Simulation summary

formula  space group  measured  functional  cell volume per atom [Å³/atom]
N₃Cl (chlorine azide)  Cmc2₁  -  r2SCAN+D4  18.9
Ca₂SbI  I4₁/amd  -  rev-vdW-DF2  33.5
Co₂NiBe₃  P3̄m1  -  r2SCAN  8.5
CaNb₂AlC₂  P6₃/mmc  -  r2SCAN  15.2
VBe₄C₃  R3̄m  -  r2SCAN  7.3
Na₂CaAu₃  P3̄m1  -  r2SCAN  22.0
CaCeSi₄  P6/mmm  -  r2SCAN  19.9
BiSBr (bismuth sulfobromide)  Pnma  volume 26.00 Å³/atom (diffraction)  rev-vdW-DF2  30.0
LiMnCrO₄  Imma  -  r2SCAN+U  9.8
HgTl₃Bi  Imm2  -  r2SCAN+rVV10  29.1
Cs₃TlCl₄  R3m  -  r2SCAN  41.2
KSrBi  P63/mmc  -  r2SCAN+rVV10  36.4
Zr₂Ge₂SbTe  P4/nmm  -  r2SCAN  22.3
K₄B₅N₅F₄  Pc  -  r2SCAN  13.9
Si₅B₂O₁₃  P1  -  r2SCAN+rVV10  13.2
ScMgZr₂  P3m1  -  r2SCAN  23.8